Calculated properties

CuHg2BS4 in I-4
functional: r2SCAN
cell volume per atom: 19.2 Å^3/atom

urusovite CuAlO(AsO₄)
functional: r2SCAN
cell volume per atom: 13.0 Å^3/atom
observed: volume 12.97 Å³/atom (diffraction)

CeHo3S6 in P21/m
functional: r2SCAN
cell volume per atom: 23.5 Å^3/atom

ZnNiSnF₆ in P312
functional: r2SCAN+U
cell volume per atom: 13.9 Å^3/atom